DFT results

When ZrH2 (I4/mmm) at ambient pressure is measured, a = 3.506, c = 4.455 Å (diffraction) and the density is 5.6 g/cm³ (298 K). PBEsol gives tetragonal ZrH$_{2}$ (at 10 GPa) a lattice constant a of 3.467 Å, a lattice constant c of 4.179 Å, a density of 6.162 g/cm³, a mean distance to the nearest neighbour of 2.024 Å, a shortest distance from Zr to its first shell of neighbours of 2.024 Å and a longest distance from Zr to its first shell of neighbours of 2.024 Å.